Calculations on alpha-niobium hemicarbide (Pnma, #62) with DFT (PBEsol) yield a volume per atom of 13.7 Å^3/atom.
With PW91, we obtain for tetragonal ordered Cd0.5Hg0.5Se (P-4m2, #115) a volume per atom of 30.3 Å^3/atom.
Calculations on orthorhombic Al2BGaN4 (Fmm2, #42) with DFT (PBE) (remark: doubtful) yield a directionally averaged hole effective mass (harmonic mean) of 0.573 m0.
With DFT (PBEsol), we obtain for orthorhombic CuMnPd2 (Pmmm, #47) (remark: not the ground state) a net magnetic moment μ of 1.10 Bohr magnetons per atom.
With rSCAN, we obtain for monoclinic C3PbSi3Sn (Cm, #8) (remark: doubtful: it includes the strain energy of another functional's geometry) a ΔHf of 0.58 eV per atom.
Calculations on tetragonal Cu3Ru (P4/mmm, #123) (+1.5% shear strain between [110] and [001]) with DFT (PBEsol) yield a density of states within about 0.2 eV of the Fermi energy of 0.797 states/eV per atom, an average Fermi velocity of 4.255 10⁵ m/s, an energy relative to the unstrained structure of 0.877 meV/atom and a tangential stress of 1.565 GPa.
Calculations on B1 tantalum(IV) carbide with revPBE yield a density of states within about 0.2 eV of the Fermi energy of 0.320 states/eV per atom and an average Fermi velocity of 9.532 10⁵ m/s.
Calculations on ZrIr4Zn (F-43m) (at 1.5 GPa) with DFT (LDA) yield an a of 7.235 Å, a volumetric mass density of 16.23 g/cc, an average nearest-neighbor distance ⟨dNN⟩ of 2.698 Å, a minimum distance from Zn to its nearest neighbors of 2.998 Å, a longest Zn–X distance (X = first-shell neighbor) of 3.133 Å and a ΔV/V0 of -0.549 %.
With DFT (r2SCAN), we obtain for rhombohedral manganous oxide (MnO) (R-3m, #166) a net magnetic moment μ of 0.00 Bohr magnetons per atom.
As measured, unstrained BN (P63/mmc) has a volume of 9.04 Å³/atom (diffraction). With rev-vdW-DF2, we obtain for h-BN (P63/mmc) (+1.2% biaxial strain in the (0001) plane) a volume per atom of 9.2 Å^3/atom.
Calculations on BeZnS2 (R3m) (+3% biaxial strain in the (0001) plane, other dimensions held) with PBE+U yield a directionally averaged hole effective mass (harmonic mean) of 0.487 m0, an energy relative to the unstrained structure of 16.33 meV/atom and a direction-averaged in-plane stress σip (positive for tension) of 4.969 GPa.
Calculations on orthorhombic ordered PtGe0.5Si0.5 (Pmma, #51) (+2% biaxial strain in the (001) plane) with DFT (r2SCAN) yield an a of 5.049 Å, a b of 5.055 Å, a lattice parameter c of 4.935 Å, a volumetric mass density of 12.94 g/cc, an average nearest-neighbor distance ⟨dNN⟩ of 2.447 Å and a minimum distance from Ge to its nearest neighbors of 2.446 Å.
Calculations on monoclinic ordered Hf0.5Ti0.5O2 (P2_1/c, #14) (+2.25% shear strain between [001] and [010]) with WC yield an electron band mass of 0.95 m0.
With DFT (PBE), we obtain for ReTcB4 (C2/m) (+1.5% biaxial strain in the (001) plane, other dimensions held) a density of states within about 0.4 eV of the Fermi energy of 0.228 states/eV per atom.
With PET-MAD-S 1.6 (machine-learned potential), we obtain for hexagonal InMg5 (P-62m, #189) (+1.6% biaxial strain in the (0001) plane) a volume per atom of 22.9 Å^3/atom.
Measurements on Ag2S (α) find a formation enthalpy of -33 kJ/mol (298.15 K). With MACE-MPA-0+D3(BJ) (machine-learned potential), we obtain for orthorhombic disilver sulfide (Ag2S) (Cmcm, #63) (started as Cmcm) (remark: doubtful: it relaxed to a cell whose proportions differ from the given one's by over 8%) a ΔHf of -0.07 eV per atom.
Calculations on cubic ordered Mg0.75Zn0.25Te (P-43m, #215) (+1% biaxial strain in the (111) plane) with TPSS yield a volume per atom of 33.3 Å^3/atom.
Calculations on trigonal ordered Hf0.5Ti0.5S2 (P-3m1, #164) (-2% biaxial strain in the (0001) plane) with PBE+D3(BJ) yield an εzz (z normal to the (0001) plane) of 0.674 %.
With DFT (PBE), we obtain for Mn2NCl (R-3m) (remark: not the ground state) a ΔHf of -0.20 eV per atom.
Calculations on monoclinic Ba2Bi2O2Se3 (C2/m, #12) (+0.75% uniaxial strain along [010]) with DFT (PBEsol) yield an electron band mass of 0.33 m0.
Calculations on orthorhombic AuN3Si2 (Cmc2_1, #36) (+1.2% biaxial strain in the (100) plane) with DFT (PBEsol) (remark: doubtful) yield a directionally averaged hole effective mass (harmonic mean) of 1.319 m0.
When KI (Fm-3m) is measured, the melting point is 681 °C (NaCl structure). With DFT (r2SCAN), we obtain for rock-salt potassium iodide a directionally averaged hole effective mass (harmonic mean) of 1.105 m0 and a Tm of 864.5 K.
As measured, SiO2 (amorphous) has an electron mass of 0.5 m_e (film, tunnelling effective mass, thermally grown thin oxide, Fowler-Nordheim tunnelling). Calculations on triclinic silicon(IV) oxide (SiO2) (P1, #1) (+1% biaxial strain in the (001) plane) with DFT (PBEsol) yield an electron band mass of 0.58 m0.
With DFT (PBE), we obtain for tetragonal Ga2NiSe4 (I-42m, #121) (-0.5% biaxial strain in the (001) plane) an a of 5.427 Å, a lattice parameter c of 11.52 Å, a volumetric mass density of 5.031 g/cc, an average nearest-neighbor distance ⟨dNN⟩ of 2.399 Å, a minimum distance from Se to its nearest neighbors of 2.373 Å and a longest Se–X distance (X = first-shell neighbor) of 2.462 Å.
With PET-OMAD-S (machine-learned potential), we obtain for cubic Ag3Pt (Pm-3m, #221) (+0.75% biaxial strain in the (001) plane) an energy relative to the unstrained structure of 0.570 meV/atom and a direction-averaged in-plane stress σip (positive for tension) of 0.760 GPa.
With DFT (r2SCAN), we obtain for TaTi3C4 (Pm-3m) a Poisson's ratio νH in the Hill approximation of 0.210, a polycrystalline longitudinal sound velocity of 8.699 km/s, a vt (polycrystal) of 5.270 km/s and a Debye characteristic temperature from elastic data of 793.5 K.
With DFT (PBEsol), we obtain for a sheet of BAs an average in-plane Young's modulus of the sheet of 118.2 N/m.
Calculations on ScTaO4 (Cmc21) with DFT (PBE) yield an a of 3.743 Å, a b of 15.92 Å, a lattice parameter c of 5.259 Å, a volumetric mass density of 6.144 g/cc and an average nearest-neighbor distance ⟨dNN⟩ of 1.965 Å.
With r²SCAN+rVV10, we obtain for hexagonal Al2BrN (P-6m2, #187) a ΔHf of -0.62 eV per atom.
With DFT (r2SCAN), we obtain for orthorhombic ordered Hf0.5Zr0.5VSi2 (Pmm2, #25) (at 5 GPa) a volume per atom of 15.1 Å^3/atom.
With DFT (r2SCAN), we obtain for Ge2Sb2SeTe4 (Cm) (remark: doubtful: it includes the strain energy of another functional's geometry) a ΔHf of -0.04 eV per atom.
With DFT (PBE), we obtain for monoclinic AlInO3 (C2/m, #12) (at 6 GPa) a calculated band gap of 2.60 eV.